Formula; Symmetry; System; Theory; Calculated band gap [eV]; experiment
orthorhombic AlScN2; No. 65; -; GLLB-SC; 4.7; -
triclinic ZnC4H4SeS3; No. 1; at a pressure of 2 GPa; PBE0-1/3; 4.1; -
tetragonal PdV2; No. 129; -; HSE12+SOC; 0.0; -
hexagonal AlGaIn2O6; No. 187; (0001) plane strained biaxially by +2.4%, remaining dimensions unchanged; HSE06 hybrid DFT; 3.1; -
triclinic SnSc2Si3O11; No. 1; same cell size and shape as Al2SnSi3O11; HSE06+D3(BJ); 5.4; -
monoclinic Zn2HgCdS4; No. 8; uniaxially strained by +1.5% along [010]; GGA-PBEsol; 0.9; -
CuHg2GaTeSe2S; P1; -; HSE06 hybrid DFT; 0.6; -
triclinic AlAgCl3Br; No. 1; -; evGW0@r2SCAN; 6.5; -
monoclinic zirconium triselenide; No. 11; [010] axis strained by +2%, remaining dimensions unchanged; HSE06+D3(BJ); 0.9; unstrained ZrSe3 (ZrSe3 type, P21/m): optical gap 1.2 eV (optical absorption)
trigonal Sn2Au2CaSr; No. 164; -; HSE06 hybrid DFT; 0.0; -
monoclinic SnCdCu2STe3; No. 8; -; HSE06 hybrid DFT; 0.8; -
TiPt2Ag; I4/mmm; -; HSE06 hybrid DFT; 0.0; -
rhombohedral AlIn4Sb5; No. 160; -; BEEF-vdW; 0.0; -
wurtzite beryllium selenide; -; (11-20) plane strained biaxially by +3%; DFT-LDA; 3.3; unstrained BeSe (F-43m): band gap 4.2 eV
GaAl3N4; Amm2; -; DD-RSH-CAM; 5.2; GaAl3N4 (alloy, P63mc): band gap 5.2 eV (film, doped, 295 K, photoluminescence)
Pb2CaAsBr2Cl; P4/mmm; on the lattice of Pb2CaSbBr2Cl; r2SCAN meta-GGA; 0.0; -
tetragonal sodium tetrachloroindate; No. 82; -; HSE06 hybrid DFT; 5.2; -
tau-MnAl; P4/mmm; -1% uniaxial strain along [100]; PBEsol+DMFT; 0.0; -
trigonal HfLu2N3; No. 164; -; WC; 0.0; -
tetragonal PdKCsH2; No. 107; -; HSE06 hybrid DFT; 1.8; -
orthorhombic W2Nb2CN3; No. 25; same cell size and shape as V2W2CN3; HSE06 hybrid DFT; 0.0; -
tetragonal ZnAgAu2; No. 123; at a pressure of 4 GPa; HISS; 0.0; -
AuCu2; C2/m; -; GGA-PBEsol; 0.0; -
P2S; P21/m; -; BEEF-vdW; 0.5; -
trigonal WNbSe2Te2; No. 156; -; r2SCAN meta-GGA; 0.0; -
L21 AlRh2Mn; -; -; HISS; 0.0; -
hexagonal SnZrScN; No. 187; -; HISS; 0.0; -
tetragonal GaNi2Co; No. 123; uniaxially strained by -2% along [001]; PBEsol+SOC; 0.0; -
rhombohedral Ba4N2HBr; No. 166; -; DFT-LDA; 1.0; -
L12 GaFe3; No. 221; shear strain of +4.5% between the [001] and [110] directions; HSE06 hybrid DFT; 0.0; -
trigonal YLa2O3; No. 164; (0001) plane strained biaxially by +1.2%; GGA-PBEsol; 0.0; -
cubic Ag5Ca; No. 216; -; HSE06 hybrid DFT; 0.0; -